First-principles data

Q: What does PBE give for monoclinic K6S2HCl in C2, #5?
A: The CBM effective mass is 0.71 m₀.

Task: estimate the PBEsol result for rock-salt NaBr (remark: without LO-TO splitting).
Answer: highest phonon wavenumber at q = 0 (without LO–TO splitting) 138 1/cm
In the lab, NaBr (Fm-3m) shows a highest zone-centre phonon of 135 cm⁻¹ (film, far-infrared transmission).